| Formula | Symmetry | System | Functional | Remark | Result | experiment |
|---|---|---|---|---|---|---|
| Sn2Pb2SeTe3 | Cmmm | - | PET-OMAD-S (machine-learned potential) | - | volume 31 Å³/atom | - |
| orthorhombic Rb2MnBr4 | #69 | - | HSE06 hybrid DFT | - | calculated band gap 4.5 eV | - |
| monoclinic SnSi4O9 | #5 | at 6 GPa | HSE06 hybrid DFT | - | volume 11 Å³/atom | - |
| Pt5Rh2Al7 | Cmmm | - | BEEF-vdW | - | formation energy -0.9 eV/atom | - |
| RbK2Cu3P2 | R-3m | +0.75% uniaxial strain along [11-20] | r2SCAN+rVV10 | - | volume 23 Å³/atom | - |
| monoclinic MgPb3TeSe3 | #6 | - | DFT (PBEsol) | - | mean distance from the Pb site to its 4 nearest neighbours 3.050 Å | - |
| InSbSSe2 | P3m1 | +0.5% uniaxial strain along [11-20] | r2SCAN+D3(BJ) | - | onset of strong absorption (10 per μm) 1.762 eV; reflectance at 589 nm 48.10 %; refractive index at 589 nm 4.632; extinction coefficient at 589 nm 1.994; refractive index at 193 nm 1.058; extinction coefficient at 193 nm 1.637 | - |
| cubic MgZrCu4 | #216 | - | HSE06 hybrid DFT | - | density of states within about 0.2 eV of the Fermi level 0.315 states/eV per atom | - |
| CdZn3O4 | R-3m | - | AK13 | doubtful | hole mass (harmonic mean over directions) 0.896 m_e | - |
| Ba2IrO4 | P2/m | - | vdW-DF-cx | - | density of states within about 0.2 eV of the Fermi level 0.655 states/eV per atom; spin polarisation near the Fermi level -36.71 %; largest spin moment on one atom 0.334 μB | Ba2IrO4 (I4/mmm): ordered moment = 0.34 μB (for Ir, muon spin rotation) |
| triclinic C6H4ClNO2 | #1 | at 2 GPa | r2SCAN+D3(BJ) | - | volume 10 Å³/atom | C6H4ClNO2 (P1) at ambient pressure: volume = 11.08 Å³/atom (90 K, diffraction) |
| triclinic InSeCl7 | #1 | at 3 GPa | HSE06+D3 | - | calculated band gap 4.2 eV | - |
| hexagonal Ta4SnC2Se | #187 | - | mBEEF | - | volume 15 Å³/atom | - |
| orthorhombic Ge2TiSiO8 | #47 | - | rigid-ion Morse (force field) | - | bulk modulus 275 GPa | - |
| trigonal Ni5AgIn9 | #157 | - | DFT (PBEsol) | - | volume 18 Å³/atom | - |
| triclinic C9H5N | #2 | at 1 GPa | r2SCAN+rVV10 | - | volume 10 Å³/atom | C9H5N (P-1) at ambient pressure: volume = 11.28 Å³/atom (120 K, diffraction) |
| Ti2CuAl | Pmmm | +1.5% biaxial strain in the (001) plane | r2SCAN meta-GGA | - | lattice constant a 2.913 Å; lattice constant b 4.002 Å; lattice constant c 10.49 Å; density 5.056 g/cm³; mean distance to the nearest neighbour 2.562 Å; shortest distance from Al to its first shell of neighbours 2.582 Å | - |
| hexagonal Hf4Si2AsS | #187 | - | MS-PBEl | - | reflectance at 589 nm 50.72 %; refractive index at 193 nm 1.643; extinction coefficient at 193 nm 2.472 | - |
| tetragonal ordered NdIn0.5Ga0.5 | #123 | - | DFT (PBEsol) | - | spin polarisation near the Fermi level 71.67 %; largest spin moment on one atom 3.389 μB | - |
| tetragonal V2MnAl | #131 | on the lattice of V2MoAl | r2SCAN meta-GGA | - | reflectance at 589 nm 67.38 %; refractive index at 589 nm 3.133; extinction coefficient at 589 nm 4.619; refractive index at 193 nm 1.386; extinction coefficient at 193 nm 1.957 | - |
| Mg3TaAu4 | P4/mmm | - | MACE-MPA-0 (machine-learned potential) | without LO-TO splitting | highest zone-center phonon frequency 252 cm-1 | - |
| cubic niobium nitride | #225 | - | HSE06 hybrid DFT | - | bulk modulus 346 GPa | bulk modulus = 292 GPa (single crystal, from measured single-crystal elastic constants) |
| orthorhombic HfRhP | #62 | - | r2SCAN+SOC | doubtful: it includes the strain energy of another functional's geometry | formation energy -1.3 eV/atom | - |
| tetragonal ordered Sr2Zn0.5Cd0.5Si2OS6 | #81 | +1% uniaxial strain along [100] | HSE06 hybrid DFT | - | volume 23 Å³/atom | - |